MgLa2ZrO6 (space group R-3)
functional: r²SCAN
V/N: 13 Å3/atom

Ba2N (space group P4/nmm)
functional: vdW-DF2
V/N: 47 Å3/atom
observed: Ba2N (R-3m): volume 35.03 Å³/atom (293 K, diffraction)